Compound	Space group	Case	Functional	Remark	Result	expt.
1:1:1 Cl/H/SiH<sub>3</sub>-terminated Si(111) surface (ε = +2.7%)	-	-	VASP (HSE06)	-	IP 5.30 eV; surface electron affinity 4.32 eV	-
Sc2OsTl	Fm-3m	-	r2SCAN+rVV10	-	volume per atom 18.9 Å3/atom	-
PPtSr(10-12) slab	No. 187	-	DFT-r2SCAN	-	specific surface energy 1.11 J/m²	-
Zn(aminopyrazine)(pyrazine)SiF6 at +0.6% strain	-	-	r2SCAN-D4	-	binding energy of xenon 30.6 kJ mol⁻¹	-
2H-AlP	-	-	r2SCAN+rVV10	-	ΔH<sub>f</sub> -0.72 eV atom⁻¹	AlP (F-43m): formation enthalpy = -164.5 kJ/mol (298 K, relative to white phosphorus)
Ca-containing Σ = 5 (310) CSL boundary in Au	-	-	our DFT code (PBE)	-	E<sub>GB</sub> -0.266 J/m²; ideal work of separation 1.76 J/m²; segregation energy ΔE<sub>seg</sub> for the least favourably bound solute atom -1.15 eV; GB expansion 1.17 Å	-
H<sub>2</sub>O<sub>2</sub>Sr	No. 62	-	r2SCAN+rVV10	-	volume per atom 11.4 Å3/atom	-
AsPZr	No. 129	-	DFT-r2SCAN	-	calculated density 6.10 g/cc; signed distance to the hull of all other phases (positive above) 42 meV atom⁻¹; atomization energy per atom 4.98 eV atom⁻¹; density of states at the Fermi energy 0.35 per eV per atom	-
BrCdI(10-12) slab	No. 164	-	r2SCAN+rVV10	-	specific surface energy 0.23 J/m²	-
MgSnI4	P-3m1	(0001) surface	HSE06, with the vacuum from r2SCAN+rVV10	-	HSE06-calculated ionization energy (IE) 5.77 eV; electron affinity χ calculated with HSE06 3.16 eV	-
BOsPt<sub>3</sub>	No. 166	-	DFT-r2SCAN	-	volume per atom 13.3 Å3/atom	-
5e15 cm⁻³ doped AlAs of thickness 0.8 µm	-	-	VASP (PBE)	-	voltage at breakdown 34.4 V; E<sub>th</sub> for electron-initiated impact ionization 2.98 eV; drift velocity of electrons at the breakdown electric field 0.717 10⁷ cm/s	-
Cd<sub>4</sub>F<sub>6</sub>S	No. 227	-	DFT-r2SCAN	-	calculated density 5.63 g/cc; signed distance to the hull of all other phases (positive above) 63 meV atom⁻¹; atomization energy per atom 3.26 eV atom⁻¹	-
ClIn	No. 63	-	DFT-r2SCAN	-	ion-clamped dielectric constant (r²SCAN) 6.39	-
BaCuN	No. 63	-	r2SCAN+rVV10	-	ΔH<sub>f</sub> -0.48 eV atom⁻¹	-
SnO, doped with 10^18.85 cm⁻³ Na, grown at 450 °C with anion share 1 and 10^−2.5 bar of hydrogen, annealed at 275 °C	-	-	HSE (33% exact exchange) defect energies in mass action	hydrogen from H2 or its compound with the anion, whichever gives it the lower chemical potential	log₁₀(p/cm⁻³) 18.72; common logarithm of the compensating charge per cubic centimetre 12.84; thermodynamic supersaturation -0.0457 eV	-
4H polytype of SiC containing 10^19 Al dopant atoms/cm³ after 2000 °C growth in a 10^−1 bar hydrogen ambient with anion share 1 followed by annealing at 1200 °C	-	-	HSE06 defect energies in mass action	hydrogen from H2 or its compound with the anion, whichever gives it the lower chemical potential; in holes, at the solubility limit	base-10 logarithm of the doping limit per cm³ 19.03	-
NaAs4O6Br	P6/mmm	-	r2SCAN+rVV10	-	calculated density 4.03 g/cc; signed distance to the hull of all other phases (positive above) 38 meV atom⁻¹; atomization energy per atom 4.02 eV atom⁻¹	-
orthorhombic AgAlO<sub>2</sub>	-	-	DFT-r2SCAN	-	volume per atom 12.7 Å3/atom	volume = 12.73 Å³/atom (diffraction)
VW	No. 129	-	DFT-PBE	-	volume per atom 14.8 Å3/atom	-
Cl<sub>6</sub>Na<sub>3</sub>Y	No. 70	element: Na, temperature: 600, vacancies: 2	PET-MAD corrected by r2SCAN+rVV10, by classical dynamics	-	log₁₀ of the sodium self-diffusion coefficient (or its upper limit) from molecular dynamics with a DFT-corrected interatomic potential at 600 K with 2% of Na sites vacant -5.89 cm²/s; log₁₀ of the 600 K Na ionic conductivity σ (Na vacancy fraction 2%, may be an upper limit) -1.25 log₁₀ of S/cm	-
Ge, doped with 10^19.4 cm⁻³ Ga, grown at 900 °C	-	-	VASP (PBEsol with hybrid band edges)	an upper limit	common logarithm of the compensating charge per cubic centimetre 12	-
BiO<sub>8</sub>P<sub>2</sub>Tl	No. 82	-	DFT-HSE06	-	calculated band gap 2.50 eV	-
B<sub>4</sub>TaZn	No. 191	-	DFT-PBE	-	volume per atom 9.5 Å3/atom	-